DFT results

When Al4C3 (R-3m) is measured, the highest zone-centre phonon is 864 cm⁻¹ (the highest of six Raman-active modes, at room temperature, by Raman spectroscopy, on a powder). rhombohedral aluminium carbide was studied in vdW-DF (remark: without LO-TO splitting), where its highest-frequency Γ mode without LO–TO splitting equals 836 cm^-1.

stannite-type copper cadmium tin selenide (-2.4% isotropic strain within the (001) plane) was studied in PET-OMAD-S (machine-learned potential) (remark: without LO-TO splitting), where its highest-frequency Γ mode without LO–TO splitting equals 227 cm^-1.

hexagonal VAl in P-6m2, hexagonal (+1.5% isotropic strain within the (0001) plane) was studied in PBEsol (remark: without LO-TO splitting), where its highest-frequency Γ mode without LO–TO splitting equals 368 cm^-1.

orthorhombic Sb2GaP3 in Imm2, orthorhombic was studied in PBEsol (remark: without LO-TO splitting), where its highest-frequency Γ mode without LO–TO splitting equals 311 cm^-1.

Within AM05, L12 TiPt3 (+2.4% isotropic strain within the (001) plane) (remark: doubtful: the differences between the cells may be largely numerical noise or rounding; without LO-TO splitting) is found to have a highest-frequency Γ mode without LO–TO splitting of 190 cm^-1.

tetragonal NaCa in P4/mmm, tetragonal was studied in PBEsol (remark: without LO-TO splitting), where its highest-frequency Γ mode without LO–TO splitting equals 156 cm^-1.

Within optB88-vdW, trigonal ordered AlAs0.5Sb0.5 in P3m1, trigonal (remark: without LO-TO splitting) is found to have a highest-frequency Γ mode without LO–TO splitting of 347 cm^-1.

Within PET-MAD-S 1.6 (machine-learned potential), rhombohedral YIn4N5 in R-3m, rhombohedral (remark: without LO-TO splitting) is found to have a highest-frequency Γ mode without LO–TO splitting of 581 cm^-1.

Within PBE, Cd3S2Se in P3m1 (-1% biaxial strain in the (0001) plane) (remark: without LO-TO splitting) is found to have a highest-frequency Γ mode without LO–TO splitting of 281 cm^-1.

Ge2SnN4 in Pm was studied in PET-OMat-S (machine-learned potential) (remark: without LO-TO splitting), where its highest-frequency Γ mode without LO–TO splitting equals 843 cm^-1.

Within PET-OMat-S (machine-learned potential), tetragonal Ni2FeMo in P4/mmm, tetragonal (remark: without LO-TO splitting) is found to have a highest-frequency Γ mode without LO–TO splitting of 264 cm^-1.

Within revPBE+D3(BJ), orthorhombic InLi3Se2 in Cmme, orthorhombic (remark: without LO-TO splitting) is found to have a highest-frequency Γ mode without LO–TO splitting of 554 cm^-1.

tetragonal ordered GaP0.5As0.5 in P-4m2, tetragonal (-0.5% isotropic strain within the (100) plane) was studied in r²SCAN (remark: without LO-TO splitting), where its highest-frequency Γ mode without LO–TO splitting equals 369 cm^-1.

Within PET-OMat-S (machine-learned potential), tetragonal Nb6PtAl in P-4m2, tetragonal (remark: without LO-TO splitting) is found to have a highest-frequency Γ mode without LO–TO splitting of 285 cm^-1.

Within MACE-MPA-0+D3(BJ) (machine-learned potential), orthorhombic ordered Cd0.5Zn0.5SnO2 in Imm2, orthorhombic (remark: without LO-TO splitting) is found to have a highest-frequency Γ mode without LO–TO splitting of 530 cm^-1.

Within MACE-MPA-0 (machine-learned potential), monoclinic In3Ga2AlP6 in Cm, monoclinic (remark: without LO-TO splitting) is found to have a highest-frequency Γ mode without LO–TO splitting of 402 cm^-1.

Al2PSb in R3m (+1% biaxial strain in the (0001) plane) was studied in MACE-MPA-0 (machine-learned potential) (remark: without LO-TO splitting), where its highest-frequency Γ mode without LO–TO splitting equals 402 cm^-1.

hexagonal Ba2Hf2P3Br3 in P-6m2, hexagonal was studied in PET-MAD-S 1.6 (machine-learned potential) (remark: without LO-TO splitting), where its highest-frequency Γ mode without LO–TO splitting equals 353 cm^-1.

Within PET-OMAD-S (machine-learned potential), cubic antiperovskite Ba3NBi (remark: without LO-TO splitting) is found to have a highest-frequency Γ mode without LO–TO splitting of 106 cm^-1.

TlCuO in Cmcm was studied in PBEsol (remark: without LO-TO splitting), where its highest-frequency Γ mode without LO–TO splitting equals 606 cm^-1.

Within MACE-MPA-0 (machine-learned potential), an atomically thin sheet of niobium(IV) selenide (uniaxially strained in-plane by +1%, normal to a shortest lattice vector) (remark: without LO-TO splitting) is found to have a highest-frequency Γ mode without LO–TO splitting of 288 cm^-1.

orthorhombic InSbPAs in Pmm2, orthorhombic was studied in PET-OMat-S (machine-learned potential) (remark: doubtful: it relaxed to a cell whose proportions differ from the given one's by over 8%; without LO-TO splitting), where its highest-frequency Γ mode without LO–TO splitting equals 238 cm^-1.

trigonal ordered CdSe0.5Te0.5 in P3m1, trigonal (under 2 GPa) was studied in PET-OMAD-S (machine-learned potential) (remark: without LO-TO splitting), where its highest-frequency Γ mode without LO–TO splitting equals 187 cm^-1.

orthorhombic ordered Mg0.25Zn0.5Hg0.25Se in Pmm2, orthorhombic (+1% equibiaxial strain in (001), other strain components zero) was studied in PBE (remark: without LO-TO splitting), where its highest-frequency Γ mode without LO–TO splitting equals 283 cm^-1.

Within PET-OMat-S (machine-learned potential), tetragonal YSc2N3 in I4/mmm, tetragonal (+2.4% equibiaxial strain in (001), other strain components zero) (remark: without LO-TO splitting) is found to have a highest-frequency Γ mode without LO–TO splitting of 563 cm^-1.

antifluorite dimagnesium germanide in Fm-3m, cubic was studied in PET-OMat-S (machine-learned potential) (remark: without LO-TO splitting), where its highest-frequency Γ mode without LO–TO splitting equals 249 cm^-1.

Within PET-OMat-S (machine-learned potential), orthorhombic RuCoNiSi6 in Imm2, orthorhombic (remark: without LO-TO splitting) is found to have a highest-frequency Γ mode without LO–TO splitting of 363 cm^-1.

cubic tungstic oxide (uniaxial strain ∥ [110]: -1%) was studied in vdW-DF-C09 (remark: without LO-TO splitting), where its highest-frequency Γ mode without LO–TO splitting equals 609 cm^-1.

Within CHGNet 0.3.0 (machine-learned potential), tetragonal Th2SbN2 in I4/mmm, tetragonal (-3% isotropic strain within the (001) plane) (remark: without LO-TO splitting) is found to have a highest-frequency Γ mode without LO–TO splitting of 422 cm^-1.

orthorhombic tin(II) sulfate in Pnma, orthorhombic was studied in rVV10 (remark: without LO-TO splitting), where its highest-frequency Γ mode without LO–TO splitting equals 1140 cm^-1.

Within PET-MAD-S 1.6 (machine-learned potential), monoclinic W2MoSi6 in C2/m, monoclinic (remark: without LO-TO splitting) is found to have a highest-frequency Γ mode without LO–TO splitting of 441 cm^-1.

In the lab, SrTiO3 (Pm-3m) shows a highest zone-centre phonon of 546.1 cm⁻¹ (cubic perovskite, single crystal, 300 K, FTIR reflectivity). cubic strontium titanium oxide was studied in PBEsol (remark: without LO-TO splitting), where its highest-frequency Γ mode without LO–TO splitting equals 533 cm^-1.